DFT-PBEsol gives Zn$_3$InAl$_6$ (P1) a volume of 16.7 Å³/atom.
DFT-PBEsol gives the 4H-metallic silver(0001) surface (11.8 Å film) a mean distance to the nearest neighbour of 2.852 Å, a distance between the film's outermost nuclei of 9.415 Å and a shortest distance between two atoms of 2.852 Å.
DFT-PBEsol gives a neutral H interstitial defect (H$_{i}$) in cubic vanadium(IV) carbide (32-atom cell) a largest shift of a host atom of 0.148 Å.
AM05 predicts that In3NPAs (P3m1) has a density of states within about 0.4 eV of the Fermi level of 0.114 states/eV per atom.
rev-vdW-DF2 gives the ordered Hf$_{0.5}$Zr$_{0.5}$O$_2$(100) surface (Cmmm) (13.8 Å film) a surface energy of 1.23 J/m2.
DFT-PBEsol gives a neutral Sn vacancy in Al3Sn (I4/mmm) (32-atom cell, Al-rich) (remark: doubtful) a formation energy of 0.63 eV.
PET-OMAD-S (machine-learned potential) predicts that Cs2O (R-3m) has a volume of 36.3 Å³/atom. In experiments on it, the volume is 33.10 Å³/atom (diffraction).
HSEsol predicts that the ordered HgSe$_{0.5}$Te$_{0.5}$(11$\bar{2}$0) surface (R3m) (4.5 Å film) has a calculated smallest direct gap of 1.897 eV.
DFT-PBE gives the (001) surface plane of YTaO$_4$ (yttrium orthotantalate) (P2$_1$/c) (7.5 Å film) an electron affinity of 2.13 eV.
PET-MAD-S 1.6 (machine-learned potential) predicts that Sr$_2$HfTiO$_6$ (Fm$\bar{3}$m) has a volume of 12.9 Å³/atom.
DFT-HSE06 gives the (001) surface plane of CdCl$_2$ (cadmium dichloride) (Pnnm) (9.7 Å film) a calculated smallest direct gap of 3.694 eV. Experimentally, bulk CdCl2 (R-3m) has a band gap of 6.4 eV (single crystal, near-normal-incidence reflectance).
PBE0@PBE predicts that the MgZn$_2$SeTe$_2$(100) surface (Imm2) (4.3 Å film) has a calculated band gap of 4.02 eV.
DFT-PBEsol predicts that the full-Heusler Co$_2$MnGa(110) surface (8.0 Å film) has a mean distance to the nearest neighbour of 2.392 Å, a distance between the film's outermost nuclei of 6.267 Å and a shortest distance between two atoms of 2.338 Å.
MACE-MPA-0 (machine-learned potential) gives the TaWN$_2$(11$\bar{2}$0) surface (P3m1) (7.7 Å film) a surface energy of 1.03 J/m2.
PBE+D3(BJ) predicts that Se$_2$S$_7$ (P1) has a mean distance from S to its 2 nearest neighbours of 2.138 Å.
DFT (LDA) predicts that ordered Si$_{0.5}$Ge$_{0.5}$O$_2$ (P2$_1$) has a volume of 13.7 Å³/atom.
DFT-PBEsol predicts that the perovskite calcium manganese oxide(100) surface (Pnma) (7.9 Å film) (remark: not the ground state) has a calculated band gap of 0.21 eV. In experiments on bulk CaMnO3 (Pnma), the band gap is 1.55 eV (onset of optical conductivity).
DFT-PBE predicts that ordered Sn$_{0.5}$Ge$_{0.5}$ (R$\bar{3}$m) has a lattice constant a of 4.383 Å, a lattice constant c of 21.80 Å, a density of 5.257 g/cm³, a mean distance to the nearest neighbour of 2.658 Å and a shortest distance between two atoms other than H of 2.632 Å.
DFT-PBE predicts that a Ge substitutional on Sb (Ge$_{Sb}$) in Al$_3$As$_2$Sb (I$\bar{4}$m2) (1 in 5) has a substitution energy of 0.92 eV.
PET-OMat-S+D3(BJ) (machine-learned potential) gives a two-dimensional (2D) nanosheet of ordered Hf$_{0.5}$Zr$_{0.5}$S$_2$ (P2$_1$/m) (2 layers) a cleavage energy of 0.43 J/m2.
DFT (LDA) gives a (110) slab of GaBi (gallium bismide) (about 9 Å thick, with P for the outermost Bi) (remark: doubtful) a density of states within about 0.2 eV of the Fermi level of 0.114 states/eV per atom.
rev-vdW-DF2 gives a two-dimensional (2D) nanosheet of gamma-gallium monoselenide (R3m) (3 layers) (remark: doubtful) an ionization energy of 5.50 eV. In the lab, GaSe (phase not stated) shows an ionisation energy of 5.4 eV.
DFT (LDA) predicts that a two-dimensional (2D) nanosheet of ordered FeS$_{0.5}$Se$_{0.5}$ (P4mm) (1 layer) (remark: doubtful) has a work function of 5.04 eV.
AM05 gives the CuGaSTe(11$\bar{2}$0) surface (R3m) (7.9 Å film) an ionization energy of 4.69 eV.
DFT-r2SCAN predicts that a two-dimensional (2D) nanosheet of 3R-moly disulfide (2 layers) has a hole mass (harmonic mean over directions) of 0.931 m_e.
DFT (LDA) gives the (110) surface of FeCoNi2B2 (Fmm2) (7.3 Å film) a net magnetic moment of 0.55 μB/atom.
r2SCAN+D3(BJ) predicts that a two-dimensional (2D) nanosheet of ordered InSe$_{0.5}$S$_{0.5}$ (P6$_3$mc) (2 layers) (remark: doubtful) has an ionization energy of 6.29 eV.
DFT-PBEsol gives CaCl$_2$ (calcium dichloride) (Fm$\bar{3}$m) a calculated band gap of 4.71 eV. In experiments on CaCl2 (Pnnm), the band gap is 10.5 eV (single crystal, XPS and quantum yield).
DFT-PBE gives V2AlC MAX phase (P63/mmc) a density of states within about 0.4 eV of the Fermi level of 0.557 states/eV per atom.
DFT-PBEsol predicts that the PtAg$_3$(111) surface (Pm$\bar{3}$m) (9.3 Å film) has a work function of 4.94 eV.
rev-vdW-DF2 predicts that neutral Ru on the Nb site (Ru$_{Nb}$) in NbRu$_3$Al$_2$ (Cmmm) (24-atom cell, from the pure elements) (remark: doubtful: it includes the strain energy of another functional's geometry) has a formation energy of 2.04 eV.
DFT-PBE gives a Cl substitutional on S (Cl$_{S}$) in a sheet of GeS (germanium(II) sulfide) (1 in 16) (remark: doubtful: the moment doesn't fit the electron count, so bands are partly filled on this k-mesh) a net spin moment of the cell of 0.500 μB and a largest spin moment on one atom of 0.031 μB.